## monoclinic lithium nickel aluminum oxide (Li3Ni4Al3O10) (Pm)
r2SCAN+U results
volume: 8.7 Å3/atom

## tetragonal NaWO2N (P4mm)
a learned potential, which relaxed it where DFT didn't results
MLIP-relaxed volume: 12.36 Å3/atom
formation energy E_f from a purely MLIP-based relaxation: -1.595 eV per atom
energy above hull after MLIP-only relaxation: 116 meV atom⁻¹

## trigonal Tl2C15F2 (P321)
r2SCAN+rVV10 results
volume: 12.3 Å3/atom

## Sc2MnGa6 (Fm-3m), double counting: fixed, kelvin: 600
PBEsol+DMFT at 600 K with a fixed double counting results
magnetic-ion share of the DMFT DOS at the gap edge where that share is smaller (0 if gapless or if a wide band sets the gap): 0.0 %

## Sr2LuAlO5 (Ima2)
HSE results
theoretical energy gap: 4.14 eV

## orthorhombic lithium chromium tantalum oxide (LiCrTaO4) (Imma)
r²SCAN results
net magnetization: 0.00 Bohr magnetons per atom

## rhombohedral lithium scandium niobium carbide (LiSc2NbC2) (R-3m)
r²SCAN results
net magnetization: 0.00 Bohr magnetons per atom

## Cr3Ni (P4/mmm)
r²SCAN results
calculated density: 7.05 g cm⁻³
energy relative to competing phases: 89 meV atom⁻¹
cohesive energy per atom: 3.69 eV per atom
D(EF): 0.75 per eV per atom

## Tl2CrCl5 (P4/mmm)
r2SCAN+U results
formation energy: -1.29 eV per atom

## Hf2Fe3Co3Si4 (P6/mmm)
r²SCAN results
largest atom-resolved magnetic moment: 2.17 μ_B
μ0M: 0.37 T
Fermi-level spin polarization magnitude: 7 %
energy of the lowest non-ferromagnetic order relative to the ferromagnetic state: 32 meV per magnetic atom

## KInTe2 (I4/mcm)
HSEsol results
theoretical smallest valence-to-conduction band separation at the same k-point: 2.02 eV
theoretical Eg (with SOC): 1.58 eV
calculated density: 5.07 g cm⁻³
energy relative to competing phases: -82 meV atom⁻¹

## rhombohedral barium manganate(V) (R-3m), species: O2, start: crystal
r²SCAN results
reaction energy for O2 evolution: 2.61 eV per molecule
first-step weight loss due to O2 release: 2.5 %

## tetragonal yttrium magnesium silicide (YMgSi) (I4/mmm)
r²SCAN results
theoretical energy gap: 0.00 eV

## orthorhombic zinc iron chromium oxide (ZnFeCrO4) (Imma)
r²SCAN results
net magnetization: 0.29 Bohr magnetons per atom

## rhombohedral vanadium(III) fluoride (R-3c)
r2SCAN+rVV10 results
calculated density: 3.74 g cm⁻³
energy relative to competing phases: -128 meV atom⁻¹
cohesive energy per atom: 5.20 eV per atom
expt.: density = 3.36 g/cm³ (293 K, pyknometry), cohesive energy = 5.09 eV per atom (heats of formation)

## tetragonal BaSbS (P4/nmm)
r²SCAN results
calculated density: 4.86 g cm⁻³
energy relative to competing phases: 317 meV atom⁻¹
cohesive energy per atom: 3.81 eV per atom
D(EF): 0.76 per eV per atom

## orthorhombic chromium titanium sulfide (Cr3TiS6) (Cmc21)
r²SCAN results
largest atom-resolved magnetic moment: 2.72 μ_B
μ0M: 0.00 T
energy of the lowest non-ferromagnetic order relative to the ferromagnetic state: -12 meV per magnetic atom

## cubic K2SiH6 (Fm-3m)
r²SCAN results
QTAIM atomic charge q(H): -0.74 e

## cubic potassium sodium antimonide (KNa2Sb) (Fm-3m)
HSEsol results
formation energy: -0.52 eV per atom

## tetragonal thallium copper selenide (TlCu4Se3) (P4/mmm)
r²SCAN results
rigidity modulus: 17 GPa
elastic modulus (E): 47 GPa

## tetragonal cesium manganese fluoride (Cs2MnF5) (P4/mmm)
HSE results
largest atom-resolved magnetic moment: 3.28 μ_B
μ0M: 0.00 T
energy of the lowest non-ferromagnetic order relative to the ferromagnetic state: -32 meV per magnetic atom

## trigonal barium magnesium nitride (BaMg2N2) (P-3m1)
r²SCAN results
net magnetization: 0.00 Bohr magnetons per atom

## CoThI6 (C2)
r2SCAN+U+rVV10 results
net magnetization: 0.00 Bohr magnetons per atom

## rhombohedral Mg5CdBi4 intermetallic (R3m)
r²SCAN results
formation energy: -0.25 eV per atom

## monoclinic RaVHO2 (C2/m)
r2SCAN+U+rVV10 results
formation energy: -2.12 eV per atom

## tetragonal lithium borohydride (P42/nmc)
r²SCAN results
formation energy: -0.34 eV per atom
expt.: LiBH4 (Pnma): formation enthalpy = -45.6 kcal/mol (298 K)

## RbNi2Se2 (I4/mmm)
r²SCAN results
volume: 21.3 Å3/atom

## cubic perovskite SrIrO3 (Pm-3m)
r²SCAN results
theoretical energy gap: 0.00 eV
expt.: SrIrO3 (Pnma): band gap = 0 eV (a metal, no gap)

## orthorhombic yttrium scandium germanide (YScGe) (Pnma), spin-restricted
r²SCAN results
volume: 23.1 Å3/atom

## EuTaN2 (Fd-3m)
r²SCAN results
volume: 12.7 Å3/atom

## triclinic Sr2Ga2B2O5(BO3)2 (P-1)
HSE results
theoretical smallest valence-to-conduction band separation at the same k-point: 6.28 eV

## orthorhombic cesium copper vanadium sulfide (Cs2CuVS4) (Fddd)
r2SCAN+rVV10, averaged at 300 K results
average effective mass of holes: 2.27 m₀